## Ge$_{2}$SbScTe$_{5}$ (space group P3m1), +1.5% biaxial strain parallel to (0001)
rev-vdW-DF2 results
hole mass (harmonic mean over directions): 0.126 m_e
energy relative to the unstrained cell: 3.163 meV/atom
mean in-plane stress, positive in tension: 1.158 GPa

## C14 Laves phase TiFe2 (space group P63/mmc), +3% uniaxial strain along [11-20]
PBEsol results
lattice constant a: 4.634 Å
lattice constant c: 7.567 Å
density: 7.386 g/cm³
mean distance to the nearest neighbour: 2.411 Å
shortest distance from Fe to its first shell of neighbours: 2.253 Å
longest distance from Fe to its first shell of neighbours: 2.448 Å
experiment: unstrained TiFe2 (MgZn2 type, P63/mmc): a = 4.786, c = 7.81 Å (69.5 at% Fe)

## Hf$_{7}$V (space group P$\bar{6}$m2)
PET-OMat-S (machine-learned potential) results
bulk modulus: 106 GPa

## Co3Pt (space group Pm-3m), at 15 GPa
LDA results
density of states within about 0.2 eV of the Fermi level: 1.296 states/eV per atom
mean Fermi velocity: 3.261 10⁵ m/s
spin polarisation near the Fermi level: -41.01 %
largest spin moment on one atom: 1.553 μB

## magnesium iodide, 2D sheet
AM05 results
ionization potential: 6.4 eV

## Ta3AlC2 (space group P63/mmc)
PET-OMat-S (machine-learned potential) results
volume: 13 Å³ per atom
experiment: volume 13.32 Å³/atom (293 K, diffraction)

## aluminum chloride (space group R$\bar{3}$c)
PET-OMat-S+D3(BJ) (machine-learned potential) results
shear modulus (Hill average): 35.61 GPa
Young's modulus (Hill average): 84.31 GPa
elastic constant C11: 81.25 GPa
elastic constant C12: 11.94 GPa
elastic constant C13: 28.59 GPa
elastic constant C33: 109.8 GPa

## HgTe$_{5}$ (space group Pmna)
PBEsol results
density: 7.501 g/cm³
mean distance to the nearest neighbour: 2.996 Å
lattice constant a: 7.854 Å
lattice constant b: 6.096 Å
lattice constant c: 7.755 Å
mean distance from the Hg site to its 6 nearest neighbours: 3.097 Å